Computed values

crystal	space group	functional	volume [A^3/atom]	experimental value
palladium monosilicide	Pm-3m, no. 221	PET-MAD-S 1.6 (machine-learned potential)	13.9	PdSi (Pnma): volume = 14.51 Å³/atom (diffraction)
AlB3Sb4	Cm, no. 8	PBEsol	20.4	-